Calculated properties

* MgTl2As2 (space group R-3m): r2SCAN density of states within about 0.2 eV of the Fermi level 0.211 states/eV per atom
* Pb3C2Ge (space group I-4m2): PBE (remark: doubtful) density of states within about 0.2 eV of the Fermi level 0.238 states/eV per atom
* trigonal Hf2SSe2Te (space group #156), at 1 GPa: r2SCAN+rVV10 density of states within about 0.2 eV of the Fermi level 0.171 states/eV per atom
* rhombohedral HfNbO4 (space group #166): r2SCAN density of states within about 0.2 eV of the Fermi level 1.002 states/eV per atom
* trigonal Hg2BiI (space group #156): PBEsol density of states within about 0.2 eV of the Fermi level 0.435 states/eV per atom, mean Fermi velocity 6.120 10⁵ m/s
* Ti2Pd3 (space group Cmcm), +3.6% shear strain between [010] and [001]: PBEsol density of states within about 0.2 eV of the Fermi level 0.806 states/eV per atom, energy relative to the unstrained cell 1.102 meV/atom, shear stress 0.654 GPa
* orthorhombic TiOHCl (space group #25), +1.6% biaxial strain in the (001) plane: r2SCAN density of states within about 0.2 eV of the Fermi level 0.115 states/eV per atom, spin polarisation near the Fermi level 47.18 %, largest spin moment on one atom 1.621 μB
* orthorhombic GaSbSeTe2 (space group #44), +1.5% uniaxial strain along [001]: PBEsol (remark: doubtful) density of states within about 0.2 eV of the Fermi level 0.349 states/eV per atom
* tetrataenite (NiFe), -0.5% biaxial strain in the (001) plane: r2SCAN density of states within about 0.2 eV of the Fermi level 0.602 states/eV per atom, mean Fermi velocity 5.035 10⁵ m/s, spin polarisation near the Fermi level -51.84 %, largest spin moment on one atom 2.896 μB, energy relative to the unstrained cell 0.317 meV/atom, mean in-plane stress, positive in tension -1.169 GPa [measured: unstrained NiFe (alloy, Fm-3m): ordered moment = 2.6 μB (for Fe, neutron diffuse scattering)]
* TaVNb2S8, nanosheet, +2.4% biaxial strain in its plane: PBEsol density of states within about 0.2 eV of the Fermi level 0.581 states/eV per atom, spin polarisation near the Fermi level 30.94 %, largest spin moment on one atom 1.276 μB
* VReSe4 (space group P-6m2), at 4.5 GPa: rev-vdW-DF2 density of states within about 0.2 eV of the Fermi level 0.856 states/eV per atom, largest spin moment on one atom 0.000 μB
* orthorhombic NbSi (space group #65): TPSS density of states within about 0.2 eV of the Fermi level 0.514 states/eV per atom, mean Fermi velocity 7.253 10⁵ m/s